Fe(C4H4N8)(SCN)2·2H2O (P-1): theory against experiment

Volume: calculated: r2SCAN+rVV10 10.93 Å³/atom | measured: 11.85 Å³/atom (173 K, diffraction)